[GGA-PBEsol] Mo2GeSi3 [Amm2]: θD^el = 691.0 K
[r²SCAN] rhombohedral SnGe₃S₂Se₂ [R3m, no. 160], at 6 gigapascals: mean atomic volume = 21 Å³/atom
[r²SCAN] rhombohedral AGS [R3̄m, no. 166] (remark: without LO-TO splitting): maximum zone-center phonon frequency (no LO-TO splitting) = 402 cm^-1; vs expt.: AgGaS2 (I-42d): highest zone-centre phonon = 368.3 cm⁻¹ (E(TO) mode)
[GGA-PBEsol] cubic Ba₂AuP [Fm3̄m, no. 225]: incompressibility = 44 GPa
[r2SCAN+D3(BJ)-ATM] orthorhombic aluminium tetraoxycarbide [Cmc2₁, no. 36]: calculated VBM–CBM gap = 4.4 eV
[PET-MAD-S 1.6 (machine-learned potential)] Zn6S2Te3Se [Cm]: mean atomic volume = 24 Å³/atom
[r²SCAN] tetragonal Y₈Si₅C [I4̄, no. 82], +1.2% biaxial strain parallel to (001): D(E) averaged from about 0.4 eV below to about 0.4 eV above EF = 0.343 states/eV per atom, energy relative to the unstrained structure = 3.660 meV per atom, average of the two in-plane principal stresses (tension taken as positive) = 2.033 GPa
[HSE] tetragonal Li₂AgCu₂ [I4/mmm, no. 139]: calculated VBM–CBM gap = 0.0 eV
[GGA-PBEsol] tetragonal CdSiBi₂ [I4̄2d, no. 122]: lowest Γ-point phonon frequency excluding acoustic modes (imaginary reported as negative) = 11.75 cm^-1
[HSE] cubic AlIn₃Se₄ [Pm3̄m, no. 221], at the lattice parameters of AlIn₃Te₄: D(E) averaged from about 0.2 eV below to about 0.2 eV above EF = 0.502 states/eV per atom
[HSE] L10 PtMn, +1.6% strain applied along the [001] axis: mean atomic volume = 15 Å³/atom; vs expt.: unstrained PtMn (P4/mmm): volume = 13.79 Å³/atom (diffraction)
[PET-OMat-S (machine-learned potential)] orthorhombic Al₂BN₂P [Imm2, no. 44]: enthalpy of formation = -0.9 eV per atom
[MS2] triclinic In₄AlGaP₂Sb₄ [P1, no. 1]: calculated VBM–CBM gap = 0.4 eV
[r²SCAN] trigonal Mg₂Hg₄Se₅Te [P3m1, no. 156] (remark: without LO-TO splitting): maximum zone-center phonon frequency (no LO-TO splitting) = 286 cm^-1
[HSE] trigonal dicesium plutonium hexachloride [P3̄m1, no. 164], +1.6% biaxial strain parallel to (112̄0): largest on-site spin moment = 4.245 μ_B
[r²SCAN] orthorhombic Ag₂AsOF₅ [Imm2, no. 44]: enthalpy of formation = -1.6 eV per atom
[mBJ] orthorhombic SnGeSi₄ [Imm2, no. 44], at 0.5 gigapascals: calculated VBM–CBM gap = 0.9 eV
[LDA] BiYO3 [R-3]: mean atomic volume = 15 Å³/atom
[HSE] trigonal HgCd₂SSe₂ [P3m1, no. 156]: mean atomic volume = 28 Å³/atom
[HSE] monoclinic Ba₂SrPbPt₂O₆ [Cm, no. 8], +1.6% biaxial strain parallel to (010): mean atomic volume = 17 Å³/atom
[r²SCAN] rhombohedral magnesium carbodiimide [R3̄m, no. 166], +1% strain applied along the [0001] axis: mean strain normal to the load axis = -0.283 %
[GGA-PBEsol] monoclinic ScInAl₂N₄ [C2/m, no. 12]: arithmetic mean of the Voigt and Reuss shear moduli = 145.0 GPa, VRH Young's modulus = 357.5 GPa, Poisson's ratio (Voigt–Reuss–Hill average) = 0.233, longitudinal sound velocity vl (polycrystalline) = 8.650 km s⁻¹, transverse wave speed cT in a polycrystalline solid = 5.105 km s⁻¹
[AM05] MgZnGe [F-43m]: lowest Γ-point phonon frequency excluding acoustic modes (imaginary reported as negative) = 172.2 cm^-1
[optB86b-vdW] orthorhombic Zr₄CN [Cmmm, no. 65], +2% biaxial strain parallel to (010): D(E) averaged from about 0.2 eV below to about 0.2 eV above EF = 0.627 states/eV per atom, energy relative to the unstrained structure = 13.60 meV per atom, average of the two in-plane principal stresses (tension taken as positive) = 6.592 GPa